First-principles data

Hf2ZrTiS8 [P2/m], -1% equibiaxial strain in (001) by SevenNet-0+D3(BJ) (machine-learned potential) -> energy difference ΔE with respect to the unstrained lattice 2.078 meV/atom, average in-plane stress (σxx + σyy)/2 (tensile > 0) -1.591 GPa
TaSTe [P-6m2] by PBE+rVV10L -> density of states at the Fermi energy 1.381 states/eV per atom
W3MoTe8 [Pm], +3% equibiaxial strain in (001) by LDA -> N(E) within ~0.4 eV of EF 0.359 states/eV per atom
natrite (disodium carbonate), -0.75% equibiaxial strain in (001) by PET-OMat-S+D3(BJ) (machine-learned potential) -> mean atomic volume 11.3 Å^3/atom; vs observed: unstrained Na2CO3 (C2/m): volume = 11.39 Å³/atom (110 K, diffraction)
Ge3Si7 [Imm2], -1.6% equibiaxial strain in (001) by GFN1-xTB (tight binding) -> mean atomic volume 22.3 Å^3/atom
Pt4GeSi3 [Pm] by PET-OMat-S (machine-learned potential) -> lowest zone-centre optic mode frequency (negative when imaginary) -30.76 cm⁻¹
rutile germanium oxide [P42/mnm], in the unit cell of VO2 by PBEsol -> B0 192 GPa; vs observed: unstrained GeO2 (rutile, P42/mnm): bulk modulus = 258 GPa (K' assumed 7)
BaCuVF6 [P-31c] by r2SCAN -> magnetization M 0.22 μ_B/atom
β-InSe [P63/mmc] by PET-OMat-S+D3(BJ) (machine-learned potential) -> elastic stiffness constant C44 9.30 GPa, Poisson's ratio (Hill) 0.281
Zr3NbC4 [R-3m], +1% biaxial strain in the (0001) plane by PBE -> mean atomic volume 12.7 Å^3/atom
zinc-blende hafnium(IV) carbide [F-43m], uniaxial ε_[111] = +2.4%, ε⊥ = 0 by rev-vdW-DF2 -> computed Eg (direct) 0.220 eV
strontium magnesium tungstate (Sr2MgWO6) [P4/mcc] by PBE (remark: doubtful) -> effective mass of electrons 1.52 m_e
Ti2WNiSi4 [Pm], -3% biaxial strain in the (100) plane by PBEsol -> N(E) within ~0.2 eV of EF 0.438 states/eV per atom, energy difference ΔE with respect to the unstrained lattice 14.89 meV/atom, average in-plane stress (σxx + σyy)/2 (tensile > 0) -6.424 GPa
Ti5C2N3 [I4/mmm], +1.5% [001] uniaxial strain by PBE -> N(E) within ~0.2 eV of EF 0.358 states/eV per atom, energy difference ΔE with respect to the unstrained lattice 3.221 meV/atom, axial stress under uniaxial loading (tensile positive) 7.044 GPa
MgCdInGa3O8 [R3m] by SevenNet-l3i5 (machine-learned potential) -> B0 150 GPa
Ag2SnSi [Pmn21] by PBE (remark: doubtful: it includes the strain energy of another functional's geometry) -> formation energy from the elements 0.21 eV per atom
Ge2C3 [R-3m], under 4.5 GPa by rVV10 -> dilatation ΔV/V -4.218 %
W7Mo [C2/m], -1.2% equibiaxial strain in (001) by GFN1-xTB (tight binding) -> mean atomic volume 16.9 Å^3/atom
HCrO2 [Pmn21] by r2SCAN (remark: not the ground state) -> formation energy from the elements -1.93 eV per atom; vs observed: Cr2O3(H2O) (phase not stated): formation enthalpy = -358 kcal/mol (298 K)
Pb2SSe [P3m1] by PBEsol (remark: without LO-TO splitting) -> maximum zone-center phonon frequency (no LO-TO splitting) 192 cm⁻¹
MgBi [P-6m2], -2% biaxial strain in the (0001) plane by PBEsol -> out-of-plane strain ε⊥ for the (0001) orientation 2.069 %
TiRu3Al6 [Amm2], under 10 GPa by r2SCAN -> a 4.286 Å, unit cell dimension b 4.284 Å, c-axis length 14.56 Å, mass density 6.373 g/cm3, mean nearest-neighbour distance 2.530 Å, d_min(Al–first shell) 2.478 Å
HfTiS4 [P-3m1] by PBE+D3(BJ) -> a 3.496 Å, c-axis length 11.29 Å, mass density 4.928 g/cm3, mean nearest-neighbour distance 2.479 Å
Ti2CuAl [Cmmm], under 6 GPa by EAM (force field) -> mean atomic volume 15.2 Å^3/atom